Computed values

## Ti2MnRh2CoAl2 [P-4m2]
PET-OMat-S (machine-learned potential) results
lowest optical-branch frequency at the BZ center (negative for an imaginary mode): 152.8 cm⁻¹

## BaPd3Ni2 [P6/mmm]
GGA-PBEsol results
mean atomic volume: 17.1 Å3/atom

## TlRbLi2TeSe [Pm], (001) in-plane biaxial strain of +3%, no out-of-plane cell relaxation
GGA-PBEsol results
hole effective mass m_h* harmonically averaged over directions: 0.509 m_e
ΔE vs. the undeformed cell: 6.208 meV atom⁻¹
mean biaxial stress (tension positive): 1.155 GPa

## Ce2CN2O2 [P-3m1], on the lattice of Yb2CN2O2
r²SCAN results
N(E) within ~0.2 eV of E_F: 0.639 states/eV per atom
spin polarisation near the Fermi level: 99.23 %
highest spin magnetic moment among all atomic sites: 0.902 μB

## MoTi2SSe5 [P3m1]
LDA results
calculated bandgap energy: 0.00 eV

## Lu6NiIn2 [P-62m]
PET-OMat-S (machine-learned potential) results
G_VRH: 26.91 GPa
Hill-averaged Young's modulus: 69.43 GPa
stiffness matrix element C11: 90.67 GPa
stiffness matrix element C12: 41.93 GPa
stiffness matrix element C13: 38.08 GPa
stiffness matrix element C33: 79.61 GPa

## Ag7Co2Sn2Sb [P-3m1], at p = 12 GPa
GGA-PBEsol results
magnetic moment per atom: 0.04 Bohr magnetons per atom

## C8H7NO2 [P21]
rVV10 results
hole effective mass m_h* harmonically averaged over directions: 2.264 m_e

## CaCu2Te2 [P-3m1]
HSE results
calculated bandgap energy: 1.93 eV

## Pt5SSe8Te [P3m1], -1% biaxial strain in the (0001) plane
r2SCAN+D3(BJ) results
lattice constant a: 3.707 angstrom
crystal density: 9.257 g/cm3
mean nearest-neighbour (NN) spacing: 2.509 angstrom
shortest bond length from Te to its first coordination sphere: 2.616 angstrom
maximum first-shell Te–neighbour separation r_max: 2.616 angstrom
ε_⊥ (normal to the (0001) plane): 2.414 %

## PdNiCuSn [Pmmm]
LDA results
formation enthalpy: -0.25 eV/atom

## SnIn2GeP4 [Fmm2]
HSE results
N(E) within ~0.2 eV of E_F: 0.063 states/eV per atom

## Ti2Mn3Al [Cmmm]
PBEsol+DMFT results
highest long-lived on-site d-electron moment in the paramagnetic (PM) phase: 1.587 μB
largest instantaneous d-shell magnetic moment: 2.494 μB
mass enhancement m*/m: 2.774

## Zr6C2O [P42/mnm]
HSE results
mean atomic volume: 16.5 Å3/atom

## Sc2RuCu [Fm-3m]
HSE results
K_0: 122 GPa

## Np2Pd2In [P4/mbm]
GGA-PBEsol results
remark: not the ground state
magnetic moment per atom: 1.55 Bohr magnetons per atom

## V2Bi5O12 [C2/m], ferromagnetic configuration
WC results
remark: doubtful: it includes the strain energy of another functional's geometry
formation enthalpy: -1.78 eV/atom

## C8H10N2O6 [P1], at p = 3 GPa
MS-B86bl results
remark: doubtful
electron effective mass m*: 4.16 m_e

## Sr2CaPBi [P4/mmm], at p = 3 GPa
GGA-PBEsol results
calculated bandgap energy: 0.00 eV

## NaLiCoS2 [Cm]
r2SCAN+rVV10 results
magnetic moment per atom: 0.00 Bohr magnetons per atom

## CrMn2I6 [C2/m]
r2SCAN+rVV10 results
formation enthalpy: -1.00 eV/atom

## C8H8Br4 [P21/c], at p = 0.5 GPa
r2SCAN+D3(BJ) results
lattice constant a: 6.468 angstrom
b-axis length: 12.18 angstrom
unit-cell edge length c: 8.073 angstrom
crystal density: 2.785 g/cm3
mean nearest-neighbour (NN) spacing: 1.300 angstrom
shortest bond length from C to its first coordination sphere: 1.087 angstrom
measured: C8H8Br4 (P21/c): a = 6.603 Å (173 K, X-ray diffraction, on the paper's own axes)

## K2ZrF4Br2 [I4/mmm]
HSE results
formation enthalpy: -3.01 eV/atom

## C3H5N9 [P-1], -1.5% biaxial strain in the (001) plane
rVV10 results
calculated bandgap energy: 3.08 eV

## La3Au2Si4 [C2/m]
vdW-DF-cx results
N(E) within ~0.2 eV of E_F: 0.467 states/eV per atom

## Mg5HgSTe5 [Pmm2], with the lattice vectors of Cd5HgSTe5
GGA-PBEsol results
hole effective mass m_h* harmonically averaged over directions: 0.415 m_e

## Na3CaYSe4 [P-43m]
GGA-PBEsol results
lowest optical-branch frequency at the BZ center (negative for an imaginary mode): 40.83 cm⁻¹
mean high-frequency relative permittivity: 4.386
n_∞ (orientational average): 2.094
optical birefringence (extraordinary minus ordinary): 0.000

## zinc-blende SiGe [F-43m], +2% uniaxial strain along [001]
WC results
hole effective mass m_h* harmonically averaged over directions: 0.138 m_e

## TlLi2BiCl6 [R-3], at p = 2 GPa
r²SCAN results
mean atomic volume: 26.5 Å3/atom

## ZnGa2SiO6 [P-6m2], at 4 GPa
r2SCAN+D3(BJ) results
lattice constant a: 3.116 angstrom
unit-cell edge length c: 11.90 angstrom
crystal density: 5.460 g/cm3
mean nearest-neighbour (NN) spacing: 1.803 angstrom
shortest bond length from Zn to its first coordination sphere: 1.799 angstrom
maximum first-shell Zn–neighbour separation r_max: 1.799 angstrom

## In3GaP2Sb2 [Cm]
HSE results
calculated lowest direct bandgap: 0.289 eV

## WTiSi2C4 [P3m1], P3m1 order with 10% unlike pairs
MS-B86bl results
remark: doubtful: it includes the strain energy of another functional's geometry
formation enthalpy: 0.07 eV/atom